Computed values

Within r2SCAN+rVV10, RbAuCl4 (space group C2/c) is found to have a volume of 28.1 A^3/atom. As measured, it has a volume of 29.33 Å³/atom (diffraction).

Within r2SCAN+rVV10, monoclinic Li7Pr2C (space group P21/m, No. 11) is found to have a volume of 22.7 A^3/atom.

Cu2GaAlSe4 (space group I-4) was studied in r2SCAN meta-GGA, where its volume equals 21.7 A^3/atom.

Within GGA-PBE, CaGdAg2Ge2 (space group P3m1) is found to have a volume of 22.3 A^3/atom.

CsPbAsO4 (space group Pnma) was studied in HSEsol, where its volume equals 17.6 A^3/atom.

Within r2SCAN meta-GGA, monoclinic V3Si5P (space group C2, No. 5) is found to have a volume of 12.4 A^3/atom.

monoclinic BiClF8 (space group P2/c, No. 13) was studied in r2SCAN+D4, where its volume equals 15.7 A^3/atom. When BiClF8 (P-1) is measured, the volume is 15.43 Å³/atom (diffraction).

Within r2SCAN meta-GGA, tetragonal Y3C4S (space group P4/mmm, No. 123) is found to have a volume of 15.3 A^3/atom.

monoclinic Pb(OH)2 (plumbous hydroxide) (space group Cc, No. 9) was studied in r2SCAN+rVV10, where its volume equals 11.7 A^3/atom.

tetragonal CePt2Al2 (space group P4/nmm, No. 129) was studied in GGA-PBE, where its volume equals 19.1 A^3/atom.

Within GGA-PBE, triclinic CuMnF6 (space group P-1, No. 2) is found to have a volume of 12.4 A^3/atom.

tetragonal GdAlSi (space group I41md, No. 109) was studied in GGA-PBE, where its volume equals 20.8 A^3/atom.

Within r2SCAN meta-GGA, NiIrZn2Ge (space group P3m1) is found to have a volume of 14.7 A^3/atom.

Within r2SCAN+U+rVV10, tetragonal CuFeBr4 (space group P-42c, No. 112) is found to have a volume of 27.8 A^3/atom.

Within rev-vdW-DF2, monoclinic HfTe3 (hafnium tritelluride) (space group P21/m, No. 11) is found to have a volume of 28.8 A^3/atom.

SrCaF4 (space group P4/nmm) was studied in r2SCAN meta-GGA, where its volume equals 14.6 A^3/atom.